Calculated properties

B-type Sc2O3 (C2/m), +1.5% uniaxial strain along [001], other dimensions held | DFT-PBEsol (remark: without LO-TO splitting) | highest-frequency Γ mode without LO–TO splitting: 659 1/cm [experiment: unstrained Sc2O3 (Ia-3): highest zone-centre phonon = 669 cm⁻¹ (powder, Raman)]
Pb4MgS5 (R-3m), on the lattice of Pb4CdS5 | PET-MAD-S 1.6 (machine-learned potential) (remark: without LO-TO splitting) | highest-frequency Γ mode without LO–TO splitting: 296 1/cm
TaNbCu3Ti3 (P4mm) | PET-OMAD-S (machine-learned potential) (remark: without LO-TO splitting) | highest-frequency Γ mode without LO–TO splitting: 278 1/cm
Ti2V2W3 (R-3m) | SevenNet-0 (machine-learned potential) (remark: without LO-TO splitting) | highest-frequency Γ mode without LO–TO splitting: 288 1/cm
In2Bi2Se5 (P-3m1) | BEEF-vdW (remark: without LO-TO splitting) | highest-frequency Γ mode without LO–TO splitting: 161 1/cm
Pb4STe3 (C2/m), +1.5% uniaxial strain along [010], other dimensions held | DFT-PBEsol (remark: without LO-TO splitting) | highest-frequency Γ mode without LO–TO splitting: 152 1/cm
Pb3SnSe3Te (R3m), -2% biaxial strain in the (0001) plane | DFT-r2SCAN (remark: without LO-TO splitting) | highest-frequency Γ mode without LO–TO splitting: 157 1/cm
AgBi3O6 (P2/m) | DFT-PBEsol (remark: without LO-TO splitting) | highest-frequency Γ mode without LO–TO splitting: 572 1/cm